Calculated properties

formula	symmetry	system	measured	method	remark	result
Hf2W3N5	P-6m2, hexagonal	-	-	PET-OMat-S (machine-learned potential)	without LO-TO splitting	maximum zone-center phonon frequency (no LO-TO splitting) 580 cm-1
ZrPt7Si8	Pm, monoclinic	-	-	MACE-MPA-0 (machine-learned potential)	-	compression modulus 172 GPa
CuPt-ordered InGaSb2	-	uniaxially strained by +2% along [0001]	-	PBE+D3(BJ)	-	average volume per atom 32.6 Å3/atom
TaNbBi2	Cm, monoclinic	-	-	rSCAN	doubtful: it includes the strain energy of another functional's geometry	heat of formation 0.38 eV atom⁻¹
PbSnSSe	Pmm2, orthorhombic	-	-	PET-OMat-S (machine-learned potential)	-	heat of formation -0.48 eV atom⁻¹
NbN	P-62m, hexagonal	-	-	r2SCAN	-	N(E) within ~0.2 eV of EF 0.125 states/eV per atom; energy per atom referenced to the WC-type structure -5.04 meV per atom
Mg2TiGeO6	R3	on the lattice of Mg2SnGeO6	-	PBE	-	CBM effective mass 1.24 m0
Cu3Sn	P6_3/mmc, hexagonal	+3% uniaxial deformation along [1-100], cell otherwise fixed	-	r2SCAN	doubtful: the k-mesh, or the interpolation on it, may be too coarse	ΔE vs. the undeformed cell 5.376 meV per atom
W2MoO9	Cmmm, orthorhombic	+2.4% equibiaxial strain in (001)	-	PBE	-	calculated lowest direct bandgap 0.848 eV
cassiterite (SnO2)	-	uniaxially strained by -0.75% along [001]	unstrained SnO2 (P42/mnm): band gap = 3.6 eV (300 K, optical)	HSE06@PBE	-	calculated E_gap 2.40 eV
rock-salt LiCl	Fm-3m	-	band gap = 9.4 eV	revPBE	-	calculated E_gap 6.21 eV
α-K2CO3	P6_3/mmc, hexagonal	uniaxially strained by -3% along [0001]	-	PBE	-	average Poisson strain 0.662 %
Bi2FeAlO6	Pmm2	-1% biaxial strain in the (001) plane	-	r2SCAN+rVV10	not the ground state	largest local magnetic moment (spin contribution) 4.050 Bohr magnetons
TaCuAl2	I4/mmm, tetragonal	-	-	PBEsol	without LO-TO splitting	maximum zone-center phonon frequency (no LO-TO splitting) 351 cm-1
NbAsP	Cm	-	-	PET-MAD-S 1.6 (machine-learned potential)	-	average volume per atom 17.2 Å3/atom
Nb6WC2N5	P3m1, trigonal	+0.5% equibiaxial strain in (0001)	-	LAK	-	calculated E_gap 0.00 eV
Fe5Co3Pt2	P4/mmm, tetragonal	cell parameters taken from Fe5Co3Ni2	-	LDA	doubtful	net magnetic moment μ 1.49 Bohr magnetons per atom
1T-SnSSe	-	uniaxially strained by +3.6% along [11-20]	-	PBE+D3(BJ)	-	lowest ω_opt(Γ) (< 0 if imaginary) 136.7 cm-1
Cd3ZnSn2O8	Pm	-	-	PBE	doubtful: it includes the strain energy of another functional's geometry	heat of formation -1.24 eV atom⁻¹
Au3PdSn4	P2/m	+2% uniaxial strain along [100], other dimensions held	-	PBE	-	average nearest-neighbor distance 2.845 angstrom; shortest center-to-vertex distance in the Au coordination polyhedron 2.863 angstrom; maximum distance from Au to its first-shell neighbors 2.992 angstrom
trigonal Te	P3_221, trigonal	+1% uniaxial deformation along [1-100], cell otherwise fixed	unstrained Te (trigonal, P3121): band gap = 0.32 eV (quoted from earlier literature)	B3LYP	-	calculated lowest direct bandgap 0.667 eV
CdZn2O3	Imm2, orthorhombic	-0.75% equibiaxial strain in (100)	-	PET-OMAD-S (machine-learned potential)	-	ΔE vs. the undeformed cell 0.754 meV per atom; avg. in-plane stress (+ = tension) -1.256 GPa
CuCoAl2	P4/mmm, tetragonal	-	-	WC	-	N(E) within ~0.2 eV of EF 0.465 states/eV per atom; avg. Fermi velocity vF 4.523 10⁵ m/s
Fe4CoPt5	P4/mmm, tetragonal	-	-	EAM (force field)	without LO-TO splitting	maximum zone-center phonon frequency (no LO-TO splitting) 239 cm-1
zinc-blende GaN	F-43m	+2.25% uniaxial strain along [111], other dimensions held	-	Tersoff (force field)	-	ΔE vs. the undeformed cell 6.650 meV per atom; uniaxial stress (tension positive) 8.212 GPa
BC2P	P222_1, orthorhombic	-	-	SevenNet-0 (machine-learned potential)	doubtful: it relaxed to a cell whose proportions differ from the given one's by over 8%	average volume per atom 8.1 Å3/atom
As	-	2D sheet	-	PBEsol	-	ionization potential (IP) 5.30 eV
MgZnO2	Cm, monoclinic	at 12 GPa	-	PBEsol	-	hole conductivity effective mass (directional harmonic mean) 0.915 m0
Mo2CoPdSi2	R-3m, rhombohedral	-	-	r2SCAN	doubtful: it includes the strain energy of another functional's geometry	heat of formation 0.36 eV atom⁻¹
Sc2InAl2N5	R-3m, rhombohedral	-	-	PBEsol	-	heat of formation -1.28 eV atom⁻¹
FePtPdNi	Pmm2, orthorhombic	+1.2% equibiaxial strain in (001)	-	PBE	-	N(E) within ~0.4 eV of EF 0.975 states/eV per atom; spin polarization ratio near the Fermi energy -54.13 %; largest local magnetic moment (spin contribution) 3.176 Bohr magnetons; ΔE vs. the undeformed cell 2.476 meV per atom; avg. in-plane stress (+ = tension) 2.419 GPa
LiIn3	Pm-3m, cubic	-	-	PET-OMAD-S (machine-learned potential)	-	polycrystalline longitudinal sound velocity 2.996 km/s; transverse sound velocity vt of the polycrystalline aggregate 1.474 km/s; Debye temperature from elastic wave velocities 174.9 K